Formula & Symmetry & Case & measured & Method & Remark & Result \\
\hline
MgNiFeSnSe4 & Cmcm & - & - & r2SCAN+rVV10 & the magnetic order is undecided & largest atomic magnetic moment 3.20 Bohr magnetons; saturation magnetic polarisation J_s 0.22 T; modulus of the electron spin polarization P(E_F) 30 % \\
SnTe & R-3m & - & - & r2SCAN+rVV10 & - & total magnetic moment per atom 0.0 μB/atom \\
Sc2AlN3 & P3m1, trigonal & - & - & DFT-r2SCAN & - & computed energy gap 0.0 eV \\
RuSe2 & Pnnm, orthorhombic & no spin & RuSe2 (Pa-3): volume = 17.41 Å³/atom (diffraction) & r2SCAN+rVV10 & - & volume per atom 18 A^3/atom \\
Y4CoSi2 & P21 & - & - & DFT-r2SCAN & - & crystal density 4.76 g cm⁻³; signed distance to the hull of all other phases (positive above) 39 meV/atom; cohesive energy (E_coh) 4.95 eV/atom; DOS(E_F) 0.42 per eV per atom \\
Cu5Si2 & P63cm & - & - & DFT-r2SCAN & - & total magnetic moment per atom 0.0 μB/atom \\
(AsF3)(BF3) & P21/c, monoclinic & - & - & DFT-r2SCAN & - & crystal density 2.79 g cm⁻³; signed distance to the hull of all other phases (positive above) -1 meV/atom; cohesive energy (E_coh) 4.43 eV/atom \\
B2S3 & C2, monoclinic & start: HSE06 & - & derived from G0W0 from HSE06 & - & G0W0 correction to the HSE06 band gap 1.61 eV \\
SrAlC2 (01-12) & R-3m, rhombohedral & - & - & DFT-r2SCAN & - & surface energy per unit area 0.8 J m-2 \\
Nb3As & P42/n, tetragonal & - & volume = 17.22 Å³/atom (diffraction) & DFT-r2SCAN & - & volume per atom 17 A^3/atom \\
Ti5Fe2AlC5 & P4/mmm, tetragonal & - & - & DFT-r2SCAN & - & bulk modulus B_0 211 GPa \\
Na4SrLa3Ta2V6O24 & C2, monoclinic & - & - & DFT-r2SCAN & - & E_f -3.0 eV/atom \\